Computed values

r2SCAN meta-GGA predicts that ScAu2 in I4/mmm has a resistivity at 300 K of 10 μΩ cm.
DFT (PBEsol) gives PdAuInSb in P3m1 a resistivity at 300 K of 15 μΩ cm.
r2SCAN meta-GGA gives RuTi in Pm-3m (cell parameters taken from RuAl) a resistivity at 300 K of 4 μΩ cm.
DFT (PBEsol) predicts that hcp Mg in P63/mmc has a resistivity at 300 K of 4 μΩ cm. As measured, Mg (P63/mmc) has a resistivity of 4.5 μΩ cm (hcp, 293 K).
r2SCAN meta-GGA gives fluorite-type LaH2 in Fm-3m ((001) plane strained biaxially by +0.5%) a resistivity at 300 K of 22 μΩ cm. Experimentally, unstrained LaH2 (Fm-3m) has a resistivity of 30 μΩ cm (295 K).
DFT (PBEsol) predicts that α-Ta2C in P-3m1 (+1% uniaxial strain parallel to [0001]) has a resistivity at 300 K of 15 μΩ cm. Measurements on unstrained Ta2C (P-3m1) find a resistivity of 49 μΩ cm (293 K).
r2SCAN meta-GGA gives B2 RhAl in Pm-3m a resistivity at 300 K of 4 μΩ cm.
DFT (PBEsol) gives B11 TiAg a resistivity at 300 K of 10 μΩ cm.